Calculated properties

With PBEsol, we obtain for HfW2TiO8 (Pm, No. 6) (at 8 GPa) a density of states within about 0.4 eV of the Fermi level of 0.366 states/eV per atom.

With r2SCAN, we obtain for a two-dimensional (2D) nanosheet of PtZrTiS6 an electron affinity of 5.3 eV.

With PBEsol, we obtain for alpha-TeO2 (-2.4% uniaxial strain along [110]) a lattice constant a of 4.750 Å, a lattice constant c of 7.491 Å, a density of 6.274 g/cm³, a longest distance from O to its first shell of neighbours of 2.128 Å and a mean transverse strain of 0.021 %. As measured, unstrained TeO2 (P43212) has a = 4.809, c = 7.61 Å (powder X-ray diffraction). As measured, unstrained TeO2 (paratellurite, P41212) has a density of 5.99 g/cm³ (298 K).

With PBE, we obtain for Cs2AgSbCl6 (P4/mmm) (at 6 GPa) a lattice constant a of 5.130 Å, a lattice constant c of 10.34 Å, a density of 4.323 g/cm³ and a mean distance to the nearest neighbour of 2.734 Å.

Calculations on CaSnO3 (Amm2, No. 38) with PBE+D3(BJ) (remark: doubtful: it includes the strain energy of another functional's geometry) yield an energy relative to the Pm-3m structure of -16.59 meV/atom.

Calculations on dhcp Pd (+2% biaxial strain in the (0001) plane) with PET-OMat-S (machine-learned potential) (remark: without LO-TO splitting) yield a highest zone-center phonon of 209 cm-1.

With PBEsol, we obtain for HfSn3Se8 (Cmmm, No. 65) (at 1 GPa) a volume of 25 Å³/atom.

Calculations on Ge2Sb2STe4 (R3m, No. 160) with rev-vdW-DF2 yield a hole mass (harmonic mean over directions) of 0.683 m_e.